Simulation summary

| compound | symmetry | case | method | remark | result | experimental value |
|---|---|---|---|---|---|---|
| SnSi$_{5}$ | P3m1 | +2.4% biaxial strain in the (0001) plane | PET-OMAD-S (machine-learned potential) | - | lowest Γ-point phonon frequency excluding acoustic modes (imaginary reported as negative) 59.43 1/cm | - |
| Bi$_{2}$LuAlO$_{6}$ | P4/mmm | on the lattice of Bi2ScAlO6 | DFT (PBEsol) | - | density of electronic states g(E) within roughly 0.2 eV on either side of the Fermi level 0.147 states/eV per atom | - |
| LaCuOS | P4/nmm | +3% uniaxial strain along [110] | WC | - | average volume per atom 16.6 A^3/atom | unstrained LaCuOS (P4/nmm): volume = 17.00 Å³/atom (diffraction) |
| ScFeCl$_{6}$ | - | ultrathin sheet, +1% biaxial strain in its plane | PW91 | - | highest spin moment of any atom 3.886 μ_B | - |
| beta-Ge3N4 | P63/m | +1% biaxial strain in the (0001) plane | DFT (PBE) | doubtful | m$_{h}$* (harmonic average over directions) 4.133 m_e; strain energy per atom 2.689 meV/atom | - |
| Al2B4N5Sb | Cm | - | r2SCAN+rVV10 | doubtful: the cells may differ in a second way, such as a distortion that only some of them made, so their differences needn't come from the stated change | density of electronic states g(E) within roughly 0.4 eV on either side of the Fermi level 0.080 states/eV per atom | - |
| BaSrRu2O6 | Amm2 | -2.4% biaxial strain in the (001) plane | MACE-MPA-0 (machine-learned potential) | - | average volume per atom 12.9 A^3/atom | - |
| SrBiO$_{2}$I | Cmcm | -0.5% uniaxial strain along [100] | DFT (PBEsol) | without LO-TO splitting | ω$_{max}$(Γ) 523 1/cm | - |
| Pb$_{3}$Zr$_{2}$O$_{7}$ | I4/mmm | - | mBJ | - | m$_{h}$* (harmonic average over directions) 0.641 m_e | - |
| Na$_{2}$TaNbO$_{6}$ | R$\bar{3}$ | - | SevenNet-l3i5 (machine-learned potential) | doubtful: the cell is unstable against strain in DFT | modulus of rigidity (Hill average) 54.36 GPa; Young's modulus (Voigt–Reuss–Hill average) 143.0 GPa; elastic constant C$_{11}$ 235.6 GPa; elastic constant C$_{12}$ 69.10 GPa; elastic constant C$_{13}$ 82.54 GPa; elastic constant C$_{33}$ 222.9 GPa | - |
| CaAl2 | Fd-3m | on the lattice of BaAl2 | DFT (PBEsol) | - | lowest Γ-point phonon frequency excluding acoustic modes (imaginary reported as negative) 140.6 1/cm | - |
| ilmenite-type MnSnO$_{3}$ | R$\bar{3}$ | - | DFT (LDA) | - | highest spin moment of any atom 4.704 μ_B | - |
| Ag$_{3}$Cu$_{3}$Al$_{2}$ | R$\bar{3}$m | - | DFT (PBE) | - | average volume per atom 15.0 A^3/atom | - |
| GaAlP$_{2}$N$_{4}$ | Pmm2 | - | PBEsol+D3(BJ) | - | density of electronic states g(E) within roughly 0.2 eV on either side of the Fermi level 0.132 states/eV per atom | - |
| SnPt$_{2}$S$_{6}$ | P$\bar{3}$m1 | -1% biaxial strain in the (0001) plane | PBE+D3(BJ) | - | average volume per atom 19.0 A^3/atom | - |
| AuLi2AsTe4 | P-42m | - | DFT (PBEsol) | - | average volume per atom 29.5 A^3/atom | - |
| Ga4N2PAs | Pm | - | DFT (PBEsol) | - | density 5.335 g/cm^3; average nearest-neighbor distance 2.074 Å; a 5.930 Å; lattice parameter b 3.522 Å; lattice parameter c 6.151 Å; conventional unit-cell parameter β 90.03 deg | - |
| ZrTi$_{2}$N$_{3}$ | C2/c | - | LAK | doubtful: it includes the strain energy of another functional's geometry | enthalpy of formation -1.76 eV atom⁻¹ | - |
| HfZrSnSe$_{6}$ | P3m1 | - | LAK | - | m$_{e}$* 0.49 m_e | - |
| Cu$_{3}$TeS$_{3}$Cl | R3m | +0.5% biaxial strain in the (11-20) plane | SevenNet-0 (machine-learned potential) | - | average volume per atom 20.6 A^3/atom | unstrained Cu3TeS3Cl (R3m): volume = 20.25 Å³/atom (diffraction) |
| Cd$_{3}$Zn$_{3}$TeS$_{2}$Se$_{3}$ | P31m | - | HSE06@PBE | - | calculated energy gap 1.69 eV | - |
| Sn$_{3}$Ge$_{3}$N$_{8}$ | R3 | - | DFT (PBE) | doubtful | m$_{h}$* (harmonic average over directions) 1.730 m_e | - |
| W3MoSe6Te2 | P3m1 | -1.5% biaxial strain in the (0001) plane | DFT (LDA) | - | average volume per atom 20.2 A^3/atom | - |
| TiSSe | P6$_{3}$mc | - | PBE+D3(BJ) | - | density 4.462 g/cm^3; average nearest-neighbor distance 2.468 Å; a 3.380 Å; lattice parameter c 11.96 Å; mean Ti-site bond distance (CN = 6) 2.495 Å | - |
| Pt$_{3}$Ni$_{5}$Ge$_{3}$Si$_{5}$ | Pm | - | DFT (r2SCAN) | doubtful: it includes the strain energy of another functional's geometry | enthalpy of formation -0.46 eV atom⁻¹ | - |
| K$_{2}$ClI | R$\bar{3}$m | - | RPBE | - | calculated minimum direct band gap 3.890 eV | - |
| TiTa$_{2}$NbC$_{4}$ | P2/m | +1.5% biaxial strain in the (001) plane, other dimensions held | DFT (PBE) | - | density of electronic states g(E) within roughly 0.2 eV on either side of the Fermi level 0.355 states/eV per atom | - |
| SiO$_{2}$ | P6$_{2}$22 | +0.75% biaxial strain in the (10-10) plane | non-SCC DFTB (tight binding) | - | average volume per atom 13.1 A^3/atom | unstrained SiO2 (P6222): volume = 13.23 Å³/atom (diffraction) |
| Fe3Sb | Pm-3m | - | PET-OMat-S (machine-learned potential) | - | average volume per atom 13.6 A^3/atom | - |
| calcite-type InBO$_{3}$ | - | -3% biaxial strain in the (10-10) plane | HSE06@PBE | - | calculated energy gap 4.84 eV | unstrained InBO3 (calcite type, R-3c): band gap = 5.3 eV (powder) |
| perovskite CsCdF₃ | - | - | DFT (r2SCAN) | - | average volume per atom 18.1 A^3/atom | - |
| Sn3GeSi2N8 | Pm | at 6 GPa | DFT (LDA) | doubtful: the cell may not be fully relaxed | calculated energy gap 1.35 eV | - |